Computed values

Q: What does DFT-LDA give for Nb incorporated on the Mo sublattice in hexagonal MoPtTe$_4$ (space group P$\bar{6}$m2) (1 in 4)?
A: The electronic density of states near the Fermi level (within about 0.4 eV) is 0.464 states/eV per atom.

Task: estimate the DFT-LDA result for NbO2 (space group Fddd).
Answer: electronic density of states near the Fermi level (within about 0.4 eV) 0.248 states/eV per atom

Task: estimate the GGA-PBEsol result for a (11$\bar{2}$0) slab of hexagonal LiCdSn (space group P6$_3$/mmc) (7.2 Å film).
Answer: electronic density of states near the Fermi level (within about 0.2 eV) 0.423 states/eV per atom

Q: What does GGA-PBEsol give for cubic ZrTi$_3$Co$_4$Sb$_4$ (space group P$\bar{4}$3m)?
A: The hole effective mass (harmonic mean over directions) is 1.257 mₑ, the VRH shear modulus G is 82.14 GPa, the VRH Young's modulus is 209.3 GPa, the Γ-point frequency of the computational cell's topmost phonon branch is 288.9 cm⁻¹, the ΔE$_{mix}$ vs. F$\bar{4}$3m TiCoSb and F$\bar{4}$3m ZrCoSb is 14.39 meV/atom and the isotropic Poisson ratio (VRH) is 0.274.

Q: What does GGA-PBEsol give for a neutral P-on-As antisite (next to 1 Al and 3 In) in monoclinic In$_4$Al$_3$P$_5$As$_2$ (space group Cm) (42-atom cell, from the pure elements)?
A: The E$_f$ is -0.21 eV.

Task: estimate the optB86b-vdW result for a (001) slab of delta′-dititanium nitride (8.8 Å film) (remark: doubtful: it includes the strain energy of another functional's geometry).
Answer: surface energy per unit area 2.19 J/m^2

Q: What does PBE+D3(BJ) give for Sb2STe2 (space group C2/m) (remark: doubtful)?
A: The electronic density of states near the Fermi level (within about 0.2 eV) is 0.053 states/eV per atom.

Q: What does GGA-PBEsol give for a (010) slab of orthorhombic TiCoSi (space group Pnma) (3.7 Å film)?
A: The mean NN distance is 2.326 Å, the height difference between the highest and lowest nuclei in the film is 2.034 Å and the closest atom–atom distance is 2.311 Å.

Task: estimate the GGA-PBE result for a (11$\bar{2}$0) slab of rhombohedral InGaNAs (space group R3m) (3.7 Å film).
Answer: CBM depth below vacuum 3.95 eV

Task: estimate the PET-OMAD-S (machine-learned potential) result for a (001) slab of monoclinic GeSiN$_2$O (space group P2$_1$) (19.2 Å film).
Answer: surface energy per unit area 1.56 J/m^2

Q: What does r²SCAN give for CaFe2P2 (space group I4/mmm)?
A: The electronic density of states near the Fermi level (within about 0.2 eV) is 0.387 states/eV per atom.

Q: What does GGA-PBE give for a neutral C interstitial in C (space group Fd-3m) (54-atom cell) (remark: doubtful)?
A: The calculated occupied-unoccupied gap is 0.342 eV.

Task: estimate the GGA-PBE result for a (100) slab of tetragonal VMnP (space group P4/nmm) (3.5 Å film).
Answer: workfunction 4.36 eV

Q: What does GGA-PBE give for a neutral O interstitial defect in rhombohedral RuRh (space group R$\bar{3}$m) (32-atom cell)?
A: The electronic density of states near the Fermi level (within about 0.4 eV) is 1.160 states/eV per atom.

Task: estimate the r²SCAN result for the (010) surface of CuGaSSe (space group Cc) (11.7 Å film).
Answer: calculated band-gap energy 1.28 eV
Measurements on bulk CuGaSSe (I-42d) find a band gap of 2.08 eV (experimental value quoted from Samanta).

Task: estimate the GGA-PBE result for a neutral Mg vacancy in LiMg (space group Amm2) (under -1.5% of biaxial strain in the (10-10) plane, 32-atom cell).
Answer: electronic density of states near the Fermi level (within about 0.4 eV) 0.450 states/eV per atom